{"formula": "ordered NbAs0.75P0.25", "sg": "C2, no. 5", "xc": "LDA", "theoretical band gap [eV]": 0.00}
{"formula": "ordered AlP0.6As0.4", "sg": "Cm, no. 8", "case": "under an applied pressure of 2 GPa", "xc": "PBEsol", "remark": "without LO-TO splitting", "highest optical phonon frequency at Γ [cm-1]": 443}
{"formula": "ordered Mg0.25Cd0.75S", "sg": "R3m, no. 160", "case": "-4.5% biaxial (10-10) strain at constant perpendicular cell length", "xc": "PBEsol", "minimum optical phonon frequency ω_min at the Γ point (imaginary modes negative) [cm-1]": 23.19}
{"formula": "ordered In0.5Al0.5Sb", "sg": "P-4m2, no. 115", "xc": "r2SCAN", "lattice constant a [Å]": 4.501, "c-axis lattice parameter [Å]": 6.361, "ρ [g/cc]": 4.965, "average nearest-neighbor distance [Å]": 2.726, "d_min(Sb–first shell) [Å]": 2.695, "longest Sb bond length in the first coordination shell [Å]": 2.819}
{"formula": "ZrNb2C3", "sg": "Immm, no. 71", "xc": "SOGGA", "average DOS within approximately ±0.2 eV of the Fermi level [states/eV per atom]": 0.316}
{"formula": "Al2W3Ti3C4", "sg": "P3m1, no. 156", "xc": "LDA", "remark": "doubtful: it includes the strain energy of another functional's geometry", "formation energy [eV/atom]": -0.59}
{"formula": "AlGaB2N4", "sg": "Amm2, no. 38", "case": "-0.8% (001) biaxial strain", "xc": "OFR2", "strain energy [meV per atom]": 1.749, "mean in-plane stress (negative in compression) [GPa]": -3.873}
{"formula": "CuCa3Sr", "sg": "Pm-3m, no. 221", "xc": "HSE06", "remark": "doubtful: it includes the strain energy of another functional's geometry", "formation energy [eV/atom]": 0.02}
{"formula": "wurtzite MgTe", "case": "-2% strain applied along the [11-20] axis", "experimental value": "unstrained MgTe (β, wurtzite, P63mc): static permittivity = 6.1", "xc": "PBEsol", "static dielectric constant": 7.9}
{"formula": "perovskite MgKF3", "sg": "Pm-3m, no. 221", "case": "applied [001]–[110] shear of +3.38%", "experimental value": "unstrained MgKF3 (Pm-3m): thermal conductivity = 10 W/(m K) (295 K)", "xc": "r2SCAN", "minimum optical phonon frequency ω_min at the Γ point (imaginary modes negative) [cm-1]": 152.0, "orientation-averaged phonon thermal conductivity at 300 K [W/mK]": 7.561, "average lattice thermal conductivity of the isotopically pure crystal at 300 K [W/mK]": 7.632}
{"formula": "NbHf3C2N2", "sg": "P4mm, no. 99", "xc": "r2SCAN", "formation energy [eV/atom]": -1.36}
{"formula": "AlSc2F9", "sg": "P-3m1, no. 164", "case": "-2.4% biaxial (0001) strain at constant perpendicular cell length", "xc": "r²SCAN+D3(BJ)-ATM", "minimum optical phonon frequency ω_min at the Γ point (imaginary modes negative) [cm-1]": -72.32, "ε∞ (isotropic average)": 2.059, "long-wavelength index of refraction (isotropic average)": 1.435, "linear birefringence (e-ray index minus o-ray index)": 0.010}